According to PBE, the (010) surface of HfTiSi2 [P21/m] (7.4 Å film) has a surface energy γ of 1.9 J/m².
According to GFN1-xTB (tight binding), Sb incorporated on the Sn sublattice in SnGe6Si [P3m1] (1 in every 4 substituted) has a N(E) within ~0.4 eV of E_F of 0.144 states/eV per atom.
According to HSE06@PBE, cotunnite-type CaH2(010) surface (slab thickness = 7.1 Å) has an ionization energy of 5.2 eV.
At the LDA (VWN) level, a sheet of SnSTe [P3m1] (4 layers) shows a N(E) within ~0.2 eV of E_F of 0.353 states/eV per atom.
According to PBE, half-Heusler TaCoSb(110) surface (slab thickness = 10.5 Å) (remark: doubtful) has a N(E) within ~0.2 eV of E_F of 0.474 states/eV per atom.
According to PBE, the neutral In vacancy (site 3 of 3) in In5AlP6 [P-4m2] (24 atoms per supercell) has an average displacement of first-nearest-neighbor atoms away from the defect site of -0.108 Å and a maximum atomic displacement in the host lattice of 0.111 Å.
At the LDA level, InGaN2 [P-4m2] shows a cell volume per atom of 13 Å3/atom.
At the PET-OMat-S (machine-learned potential) level, Sn2Ge3 [Cm] shows a formation energy of 0.0 eV/atom.
At the PBE+U level, Ge substituting for In in delafossite CuInO2 [R-3m] (1 in 7) shows a theoretical occupied-unoccupied gap of 0.000 eV.
At the r2SCAN+D3(BJ)-ATM level, AgCd2AlTe4 [Pmm2] shows a N(E) within ~0.4 eV of E_F of 0.020 states/eV per atom.
According to r²SCAN, Al3B3N3SbP2 [P-62m] (remark: doubtful: it includes the strain energy of another functional's geometry) has a mixing enthalpy with respect to P-6m2 AlBNP and P-6m2 AlBNSb of -53.88 meV per atom.
At the r²SCAN level, a neutral Ti-on-Ba antisite defect (site 2 of 2) in Ba2SrTi3O9 [Pm] (30 atoms per supercell) (remark: doubtful: the moment doesn't fit the electron count, so bands are partly filled on this k-mesh) shows a total spin magnetic moment of the cell of 1.875 μ_B and a highest spin magnetic moment among all atomic sites of 0.785 μ_B.
At the r²SCAN level, PdPtAs4 [P21/c] shows a ρ_calc of 9.161 g/cm³, a mean nearest-neighbour (NN) spacing of 2.449 Å, a unit cell dimension a of 6.019 Å, a b of 6.018 Å, a c of 6.017 Å and a cell angle beta (conventional cell) of 90.12 degrees.
According to PBEsol, Mn2AuAl [Pmmm] (remark: without LO-TO splitting) has a highest Γ-point phonon frequency of 304 cm-1.
According to PBEsol, In3NAs2(100) surface [Imm2] (slab thickness = 4.0 Å) has a mean nearest-neighbour (NN) spacing of 2.248 Å, a vertical distance between the film's topmost and bottommost nuclei of 3.156 Å and a minimum nearest-neighbour distance of 2.065 Å.
At the optB88-vdW level, a sheet of BAs [P63/mmc] (2 layers) shows a theoretical E_g (direct) of 0.488 eV. In the lab, bulk BAs (zinc blende, F-43m) shows a smallest direct gap of 4.12 eV (300 K, spectroscopic ellipsometry).
At the PBEsol level, Lu substituting for Sr in Sr2NiTeO6 [I4/m] (1 in 6) (remark: not the ground state) shows an energy of substitution of -1.0 eV.
According to PBEsol, Ta2W2Mo(010) surface [Fmm2] (slab thickness = 9.1 Å) has a WF of 4.8 eV.
According to LDA, MgSiO3(001) surface [C2/m] (slab thickness = 11.0 Å) has a theoretical band gap E_g of 2.6 eV. As measured, bulk MgSiO3 (enstatite, Pbca) has a band gap of 8.8 eV (300 K, normal-incidence specular reflectance).
According to HSE06@PBE, α-ZnCl2(110) surface (slab thickness = 7.8 Å) has a theoretical E_g (direct) of 5.363 eV.
According to PBE, Ge incorporated on the P sublattice (site 1 of 4) in Al5P4As [R3m] (1 in every 12 substituted) has a unit cell dimension a of 3.943 Å, a c of 48.29 Å, an average distance from the dopant site to its 4 nearest neighbors of 2.466 Å and a ΔV_atom/V_atom of 1.137 %.
According to PET-OMat-S (machine-learned potential), B2 HfRu [Pm-3m] has a cell volume per atom of 17 Å3/atom. When it is measured, the volume is 16.77 Å³/atom (diffraction).
According to PBE+D3(BJ), an ultrathin sheet of Sn2SeS3 [P-3m1] (3 monolayers) has a theoretical E_g (direct) of 1.225 eV.
At the GLLB-SC level, Sn3S2Se4 [C2/m] shows a theoretical E_g (direct) of 1.915 eV.